DFT results

[hybrid DFT (HSE06)] Ag₃Mg₂SbO₆ (space group R3̄c, rhombohedral): calculated smallest valence-to-conduction band separation at the same k-point = 2.36 eV
[hybrid DFT (HSE06)] Ca2AgGaTe4 (space group I-42m): calculated smallest valence-to-conduction band separation at the same k-point = 2.23 eV
[hybrid DFT (HSE06)] Sn2Sb2Se5 (space group P-3m1): calculated smallest valence-to-conduction band separation at the same k-point = 0.21 eV
[r²SCANh] SrBe₃O₄ (space group P6̄2c, hexagonal): calculated smallest valence-to-conduction band separation at the same k-point = 5.48 eV, calculated energy gap including spin-orbit interaction = 5.47 eV, ρ = 3.67 g/cm³, energy relative to competing phases = -10 meV atom⁻¹
[hybrid DFT (HSE06)] thortveitite-type In₂Si₂O₇: calculated smallest valence-to-conduction band separation at the same k-point = 4.82 eV, ρ = 5.01 g/cm³, energy relative to competing phases = -12 meV atom⁻¹ [experimental value: density 5112 kg/m³]
[HSEsol] CuGa₃As₂Te₂ (space group P4̄m2, tetragonal): calculated smallest valence-to-conduction band separation at the same k-point = 0.93 eV, calculated energy gap including spin-orbit interaction = 0.75 eV, ρ = 5.77 g/cm³, energy relative to competing phases = 16 meV atom⁻¹
[hybrid DFT (HSE06)] LaNbO₃(TeO₃) (space group P1̄, triclinic): calculated smallest valence-to-conduction band separation at the same k-point = 4.98 eV, calculated energy gap including spin-orbit interaction = 4.91 eV, ρ = 5.79 g/cm³, energy relative to competing phases = -8 meV atom⁻¹
[hybrid DFT (HSE06)] BaB2Se6 (space group Cmce): calculated smallest valence-to-conduction band separation at the same k-point = 2.63 eV, calculated energy gap including spin-orbit interaction = 2.61 eV
[hybrid DFT (HSE06)] double perovskite Ca₂InOsO₆: calculated smallest valence-to-conduction band separation at the same k-point = 2.42 eV
[hybrid DFT (HSE06)] NaTlS₃ (space group Cmc2₁, orthorhombic): calculated smallest valence-to-conduction band separation at the same k-point = 1.74 eV
[hybrid DFT (HSE06)] Ca3Ti2O7 (space group Cmc21): calculated smallest valence-to-conduction band separation at the same k-point = 4.11 eV [experimental value: band gap 3.94 eV (single crystal, 300 K, optical absorption)]
[hybrid DFT (HSE06)] MgCd3Se4 (space group P-43m): calculated smallest valence-to-conduction band separation at the same k-point = 2.00 eV
[hybrid DFT (HSE06)] CaLaMgTaO6 (space group P21): calculated smallest valence-to-conduction band separation at the same k-point = 6.06 eV
[PBE0] B2 SrO: calculated smallest valence-to-conduction band separation at the same k-point = 5.12 eV, calculated energy gap including spin-orbit interaction = 5.07 eV, ρ = 5.78 g/cm³, energy relative to competing phases = 406 meV atom⁻¹ [experimental value: SrO (Fm-3m): smallest direct gap 5.79 eV (at X, at an unstated temperature, by optical measurements, on a single crystal); SrO (NaCl type, Fm-3m): band gap 6.0 eV (approximate); SrO (rock-salt, Fm-3m): density 5.1 g/cm³]
[r²SCAN+U] AgRu₂V₃O₁₂ (space group P1̄, triclinic): calculated smallest valence-to-conduction band separation at the same k-point = 0.54 eV
[r²SCANh] YCrO₄ (space group I4₁/amd, tetragonal): calculated smallest valence-to-conduction band separation at the same k-point = 1.59 eV, calculated energy gap including spin-orbit interaction = 1.51 eV, ρ = 4.34 g/cm³, energy relative to competing phases = -16 meV atom⁻¹